With DFT-LDA, we obtain for RhAl3 (Pm-3m) a bulk modulus of 155 GPa. With r2SCAN meta-GGA, we obtain for cubic hafnium oxide (Fm-3m) a calculated band gap of 4.29 eV. Measurements on HfO2 (phase not stated) find a band gap of 6.0 eV (gate oxide). Calculations on fluorite-type CoSi2 (Fm-3m) (+1.2% uniaxial strain along [111]) with GFN1-xTB (tight binding) yield a lowest optical phonon at the zone centre (negative if imaginary) of 301.9 cm⁻¹. With PBE+U, we obtain for KLi4VO5 (P-1) an energy of formation of -2.29 eV per atom. Calculations on alpha-silicon nitride (P31c) (+1.5% [1-100] uniaxial strain) with HSE06@PBE yield a calculated band gap of 5.98 eV. As measured, unstrained Si3N4 (P31c) has an optical gap of 5.6 eV (powder, diffuse reflectance edge). With r2SCAN meta-GGA, we obtain for Mo2Pt3 (P-3m1) (on the lattice of Mo2Ru3) a mean distance to the nearest neighbour of 2.696 Å and a mean distance from the Pt site to its 12 nearest neighbours of 2.732 Å. With vdW-DF-C09, we obtain for ordered Sn0.5Si0.5O2 (C2) (+1.5% [010] uniaxial strain) a calculated band gap of 2.95 eV. With DFT (PBE), we obtain for LuGa3O6 (Cm) (-1.2% biaxial strain parallel to (010)) a lattice constant a of 12.68 Å, a lattice constant b of 3.230 Å, a lattice constant c of 5.955 Å, a density of 6.706 g/cm³, a mean distance to the nearest neighbour of 1.902 Å and a shortest distance from Lu to its first shell of neighbours of 2.123 Å.